| Compound | Symmetry | Case | experiment | Method | Volume [A^3/atom] |
|---|---|---|---|---|---|
| MgCdZnTe3 | P3m1 | - | - | r2SCAN meta-GGA | 32.5 |
| W3MoSe6Te2 | Pmm2 | -1% [001] uniaxial strain | - | PBE+D3(BJ) | 20.9 |
| MgBrI | P3m1 | -1.6% [11-20] uniaxial strain | - | PBE+D3(BJ) | 29.6 |
| Mg3Cu2P2S | P4/mmm | - | - | r2SCAN meta-GGA | 15.9 |
| ScGa2AlO6 | Cm | - | - | MACE-MPA-0 (machine-learned potential) | 10.7 |
| Te | Pm-3m | - | Te (P3121): volume 33.99 Å³/atom (diffraction) | PBE+D3 | 31.9 |
| Zr3NbC4 | R-3m | under biaxial strain of +1% in the (0001) plane | - | SevenNet-0 (machine-learned potential) | 12.8 |
| Pb2BiTaO6 | R-3 | - | - | DFT-LDA | 14.5 |
| Pb2SSe | R-3m | -1.2% biaxial strain in the (10-10) plane | - | DFT (PBE) | 28.2 |
| cuprite Cu2O | - | - | volume 12.96 Å³/atom (diffraction) | r2SCAN meta-GGA | 12.8 |
| AgBiO2 | C2/m | +1.2% [001] uniaxial strain | - | PET-OMat-S (machine-learned potential) | 19.1 |
| La2MnVO6 | P2_1/c | - | - | PBE+U | 12.9 |
| SnZnO2 | P3m1 | - | - | vdW-DF-cx | 15.0 |
| Tb2FeIr5B2 | P4/mbm | - | - | DFT (PBE) | 14.6 |
| Sn3GeO8 | I-42m | - | - | DFT (PBE) | 11.3 |
| B2 CoGa | Pm-3m | - | volume 11.92 Å³/atom (diffraction) | SCAN | 11.4 |
| Ga3AlSb4 | P-4m2 | - | - | PET-OMAD-S (machine-learned potential) | 28.7 |
| ZrPtSi2 | Pmc2_1 | - | - | PET-MAD-S 1.6 (machine-learned potential) | 16.5 |
| bcc Rb | - | - | volume 88.37 Å³/atom (77 K, diffraction) | vdW-DF | 75.3 |
| VReSe4 | P-6m2 | - | - | PBE+D3(BJ) | 19.0 |
| SnSiO4 | C2221 | +2% biaxial strain in the (001) plane | - | DFT (PBEsol) | 16.7 |
| TaN | P6_3/mmc | - | volume 9.89 Å³/atom (diffraction) | rev-vdW-DF2 | 10.6 |
| LiNO3 | R3m | - | - | DFT (PBEsol) | 11.1 |
| PdPtCu6 | Fm-3m | - | - | RPBE | 13.3 |